Computed values

Q: What does DFT-PBEsol give for MnPd7 (space group I4/mmm)?
A: The maximum spin magnetic moment on a single atom is 3.909 μB.

Q: What does LDA+U give for PbMn2F6 (space group P-31m)?
A: The maximum spin magnetic moment on a single atom is 4.642 μB.

Q: What does DFT-HSE06 give for Sb₄MnSe₈ (space group R3̄m) (+1.6% biaxial strain in the (0001) plane) (remark: doubtful: the run may have ended in a false, metastable or unconverged electronic or spin state)?
A: The maximum spin magnetic moment on a single atom is 4.317 μB.

Q: What does DFT-r2SCAN give for MgMn2Hg2Te5 (space group Cm) (on the lattice of MgCd2Hg2Te5)?
A: The maximum spin magnetic moment on a single atom is 4.442 μB.

Experiment gives NiWO4 (P2/c) an ordered moment of 2.25 μB (single crystal, for Ni, single-crystal neutron diffraction).
Task: estimate the DFT (LDA) result for NiWO₄ (space group P2/c) (spins parallel).
Answer: maximum spin magnetic moment on a single atom 1.498 μB

Task: estimate the DFT-HSE06 result for AgMnTiS₄ (space group Imma) (+1.5% biaxial strain in the (001) plane).
Answer: maximum spin magnetic moment on a single atom 4.010 μB

Task: estimate the DFT-r2SCAN result for double perovskite Ca₂CoWO₆ (spins ferromagnetic).
Answer: maximum spin magnetic moment on a single atom 2.686 μB

Q: What does DFT-HSE06 give for CaLa2RhO6 (space group R-3) (-0.75% biaxial strain in the (0001) plane)?
A: The maximum spin magnetic moment on a single atom is 0.748 μB.

Task: estimate the WC result for MgFeSn (space group P4/nmm) (spins up-down-up-down).
Answer: maximum spin magnetic moment on a single atom 2.189 μB and energy difference E − E(ferromagnetic start) 87.32 meV per Fe atom

When unstrained Ni2SiO4 (Pnma) is measured, the ordered moment is 2.03 μB (for Ni, 2 K, neutron powder diffraction).
Q: What does r²SCAN+rVV10 give for γ-Ni₂SiO₄ (+3% biaxial strain in the (001) plane)?
A: The maximum spin magnetic moment on a single atom is 1.670 μB.

Task: estimate the DFT-HSE06 result for MgMn₃SeSTe₂ (space group Cm) (on the lattice of MgCd3SeSTe2).
Answer: maximum spin magnetic moment on a single atom 4.566 μB

Task: estimate the DFT-r2SCAN result for NiCr₂SnO₆ (space group R3) (-1.5% biaxial strain in the (11-20) plane).
Answer: maximum spin magnetic moment on a single atom 2.895 μB, E_strain 5.487 meV per atom and mean in-plane stress (negative in compression) -5.434 GPa

Q: What does DFT-HSE06 give for CuAgBiF8 (space group Cm)?
A: The maximum spin magnetic moment on a single atom is 0.810 μB.

Q: What does DFT (LDA) give for CoAg3Cu2 (space group C2/m) (spins 120° spiral)?
A: The maximum spin magnetic moment on a single atom is 1.445 μB.

Q: What does PBEsol+SOC give for Fe₂As₂N₃Br₃ (space group P1)?
A: The maximum spin magnetic moment on a single atom is 3.035 μB and the magnitude of the largest atomic orbital magnetic moment is 0.020 μB.

Q: What does HSE06+D3(BJ) give for TaTiVHfS8 (space group P2/m)?
A: The maximum spin magnetic moment on a single atom is 1.815 μB.

Q: What does DFT-HSE06 give for NiCO₅ (space group P1) (spins 90° spiral)?
A: The maximum spin magnetic moment on a single atom is 1.616 μB.

Task: estimate the DFT-HSE06 result for Cr₂MoTe₆ (space group C2/m) (on the lattice of V2MoTe6) (remark: doubtful).
Answer: maximum spin magnetic moment on a single atom 3.093 μB

Q: What does SCAN give for KVS₂ (space group R3m)?
A: The maximum spin magnetic moment on a single atom is 1.868 μB.

Q: What does DFT-PBEsol give for ErOF (space group Cmme)?
A: The maximum spin magnetic moment on a single atom is 2.858 μB.

Task: estimate the r²SCAN-L result for Mn₃SeO₈ (space group P2) (remark: not the ground state).
Answer: maximum spin magnetic moment on a single atom 2.753 μB

Task: estimate the DFT-PBEsol result for Pb₄MnSe₂Te₃ (space group I4mm) (remark: not the ground state).
Answer: maximum spin magnetic moment on a single atom 4.376 μB

Q: What does DFT-PBEsol give for CsRbNiCl₅ (space group Imm2)?
A: The maximum spin magnetic moment on a single atom is 0.644 μB.

Q: What does DFT-PBEsol give for MgZnV2O6 (space group Amm2) (spins parallel)?
A: The maximum spin magnetic moment on a single atom is 1.007 μB.